Computed values

CeAg3Sb2 [P-3m1] | hybrid DFT (HSE06) | magnetic moment 0.17 Bohr magnetons per atom
Pt2Al3 [P-3m1], +1.2% strain applied along the [0001] axis | PET-OMat-S (machine-learned potential) | energy difference ΔE with respect to the unstrained lattice 1.515 meV per atom | uniaxial stress (+ tensile, − compressive) 2.452 GPa
wurtzite ZnS [P6_3mc], strained +2.4% in shear between [1-100] and [11-20] | r2SCAN+D3(BJ) | hole conductivity effective mass (directional harmonic mean) 0.515 m_0 | energy difference ΔE with respect to the unstrained lattice 1.215 meV per atom | shearing stress (τ) 0.846 GPa [measured: unstrained ZnS (P63mc): hole mass = 1.4 m_e (along c, top)]
TiV2NiSi2 [R-3m] | PET-OMat-S (machine-learned potential) | Voigt–Reuss–Hill shear modulus 31.26 GPa | Young's modulus (Voigt–Reuss–Hill average) 86.55 GPa | elastic constant C11 131.8 GPa | elastic constant C12 115.5 GPa | elastic constant C13 107.5 GPa | elastic constant C33 226.1 GPa
ZrNi2Sn [P6_3/mmc] | DFT (LDA) (remark: doubtful: it includes the strain energy of another functional's geometry) | formation energy from the elements -0.59 eV/atom
ReFeRhGe [F-43m] | DFT (r2SCAN) (remark: doubtful; without LO-TO splitting) | ω_max(Γ) 198 cm⁻¹
HfZr3Pb2As2 [P-3m1], ordered P-3m1 structure with 0% unlike-atom pairs | r2SCAN+rVV10+SOC (remark: doubtful: it includes the strain energy of another functional's geometry) | total energy with respect to the P3m1-ordered phase 0.872 meV per atom
Ag2InSeS2 [Cc] | hybrid DFT (HSE06) (remark: doubtful: it includes the strain energy of another functional's geometry) | formation energy from the elements -0.28 eV/atom